{"formula": "hexagonal Ni6BSi2", "sg": "No. 189", "xc": "PBEsol", "remark": "doubtful: it includes the strain energy of another functional's geometry", "E_f [eV/atom]": -0.52}
{"formula": "SrBaRu2O6", "sg": "P4/mmm", "case": "-0.5% biaxial strain in the (001) plane", "xc": "PBEsol", "remark": "doubtful", "strain energy [meV atom⁻¹]": 0.940}
{"formula": "CuAsF4", "sg": "Cmmm", "case": "at 8 GPa", "xc": "r2SCAN", "density of states within about 0.2 eV of the Fermi energy [states/eV per atom]": 0.433, "spin polarization P close to the Fermi level [%]": -67.22, "maximum site-projected spin moment [Bohr magnetons]": 0.225}
{"formula": "orthorhombic GaAlB2N4", "sg": "No. 25", "xc": "PBE0@PBE", "calculated Eg [eV]": 4.42}
{"formula": "cubic perovskite CsHgF3", "sg": "No. 221", "case": "(001) biaxial strain, ε = -1.2%", "xc": "PBEsol", "total (electronic + ionic) dielectric constant": 15.3}
{"formula": "orthorhombic HfSi3O8", "sg": "No. 71", "xc": "PBE", "ρ_calc [g/cc]": 5.835, "mean nearest-neighbour distance [Å]": 1.818, "lattice parameter a [Å]": 5.724, "lattice parameter b [Å]": 6.090, "c-axis lattice parameter [Å]": 6.379, "average Hf-site bond length (6 nearest neighbors) [Å]": 2.027}
{"formula": "hexagonal MgSe (magnesium selenide)", "sg": "No. 186", "xc": "WC", "calculated Eg [eV]": 2.39, "observed": "MgSe (zinc blende, F-43m): band gap 4.05 eV (300 K)"}
{"formula": "IrO2", "sg": "P42/mnm", "xc": "PBE", "remark": "without LO-TO splitting", "highest phonon wavenumber at q = 0 (without LO–TO splitting) [cm-1]": 711, "observed": "highest zone-centre phonon 752 cm⁻¹ (rutile, Raman scattering)"}